Task: estimate the DFT-HSE06 result for scheelite-type lutetium orthovanadate (strained +2.25% in shear between [001] and [100]).
Answer: computed band gap 4.14 eV
As measured, unstrained LuVO4 (I41/amd) has a band gap of 3.87 eV (luminescence excitation spectra).

Task: estimate the PBEsol+DMFT result for Fe2PtNi3 (space group P4/mmm, No. 123) (biaxial ε∥ = -0.8%, (001) plane).
Answer: computed band gap 0.00 eV